Simulation summary

MgCu2SiSe4 [P-3m1]
functional: GGA-PBE
mass per unit volume: 4.434 g/cm3
mean nearest-neighbour distance: 2.344 angstrom
length of lattice vector a: 3.811 angstrom
lattice constant c: 14.75 angstrom
mean distance between the Se site and its first-shell neighbors: 2.451 angstrom
lab value: MgCu2SiSe4 (phase not stated): density = 4.676 g/cm³ (single crystal, orthorhombic, calculated from X-ray cell)

Nb2CoInS2 [Pm], +1.5% biaxial strain in the (001) plane
functional: LDA
N(E) within ~0.2 eV of EF: 0.526 states/eV per atom

GeSi3 [P-4m2]
functional: RPBE
V/N: 21.7 Å³ per atom

cubic barium stannate [Pm-3m]
functional: MACE-MPA-0 (machine-learned potential)
Voigt–Reuss–Hill shear modulus: 83.00 GPa
E_VRH: 206.1 GPa
elastic constant C11: 246.7 GPa
elastic constant C12: 76.05 GPa
elastic constant C44: 81.50 GPa
lab value: shear modulus = 99.9 GPa (cubic, ceramic, 298 K, about 95% dense), Young's modulus = 244 GPa (powder, ultrasonic pulse-echo)

Mo2W [Fmmm]
functional: MACE-MPA-0 (machine-learned potential)
V/N: 15.8 Å³ per atom

GaInSSe, sheet, +1.5% biaxial strain in its plane
functional: HSE06@PBE
theoretical minimum vertical band gap: 2.178 eV

Ti2ZrHf3N6 [P-1]
functional: LDA (VWN)
theoretical band gap: 0.00 eV

VTa2NbS8 [Pmmm]
functional: r²SCAN
net spin moment: 0.17 Bohr magnetons per atom

Ir5La [P6/mmm]
functional: GGA-PBE
N(E) within ~0.2 eV of EF: 1.254 states/eV per atom

LiGaBr4 (lithium tetrabromogallate) [Cmmm]
functional: SevenNet-0+D3(BJ) (machine-learned potential)
remark: without LO-TO splitting
highest optical phonon frequency at Γ: 316 cm⁻¹

TiHfPb2O6 [I4mm], +2% biaxial strain in the (100) plane
functional: PET-OMAD-S+D3(BJ) (machine-learned potential)
V/N: 13.1 Å³ per atom

Nb3TiSe8 [C2/m]
functional: GGA-PBE
E_f: -0.74 eV per atom

TaScO2 [Pnnm], +1% biaxial strain in the (100) plane, other dimensions held
functional: GGA-PBEsol
N(E) within ~0.2 eV of EF: 0.304 states/eV per atom
strain energy Es: 3.354 meV atom⁻¹
average in-plane stress (σxx + σyy)/2 (tensile > 0): 5.685 GPa

Ge2SiC [Pmm2], -1% uniaxial strain along [010]
functional: GGA-PBE
N(E) within ~0.2 eV of EF: 0.234 states/eV per atom
mean Fermi speed: 9.145 10⁵ m/s
strain energy Es: 0.862 meV atom⁻¹
uniaxial normal stress (compression negative): -1.536 GPa

Sn2Ni2TiHf [Pmn21], +4.5% biaxial strain in the (100) plane, other dimensions held
functional: HSE03
theoretical minimum vertical band gap: 0.242 eV

hexagonal cadmium telluride [P63mc], +1.6% biaxial strain in the (0001) plane
functional: Stillinger-Weber (force field)
V/N: 35.2 Å³ per atom
lab value: unstrained CdTe (F-43m): volume = 34.01 Å³/atom (diffraction)

fcc titanium
functional: GGA-PBE
V/N: 17.3 Å³ per atom
lab value: Ti (P63/mmc): volume = 17.66 Å³/atom (diffraction)

TiHfB2 [Pmc21], -4.5% biaxial strain in the (001) plane
functional: LAK
N(E) within ~0.2 eV of EF: 0.393 states/eV per atom

CuScO2 (copper scandium oxide) [P4/mmm]
functional: LDA
N(E) within ~0.2 eV of EF: 0.303 states/eV per atom
mean Fermi speed: 5.067 10⁵ m/s

AlScLa2O6 [I4/m]
functional: r²SCAN
length of lattice vector a: 5.524 angstrom
lattice constant c: 7.884 angstrom
mass per unit volume: 6.154 g/cm3
mean nearest-neighbour distance: 2.037 angstrom
shortest bond length from La to its first coordination sphere: 2.493 angstrom
maximum distance from La to its first-shell neighbors: 2.763 angstrom

Pb2FeSe2Te [P3m1]
functional: MACE-MPA-0 (machine-learned potential)
E_f: -0.25 eV per atom

α-PbO2-type titanium dioxide, -1.5% biaxial strain in the (100) plane
functional: GFN1-xTB (tight binding)
direction-averaged hole mass mh (harmonic mean): 1.023 m_0
strain energy Es: 4.205 meV atom⁻¹
average in-plane stress (σxx + σyy)/2 (tensile > 0): -4.999 GPa
lab value: unstrained TiO2 (anatase, I41/amd): hole mass = 0.8 m_e

BiCoZr [F-43m], +0.75% uniaxial strain along [110]
functional: GGA-PBEsol
strain energy Es: 0.521 meV atom⁻¹
uniaxial normal stress (compression negative): 1.206 GPa

Hf2SiN4 [Cc]
functional: LDA
conduction-band effective mass: 1.31 m_0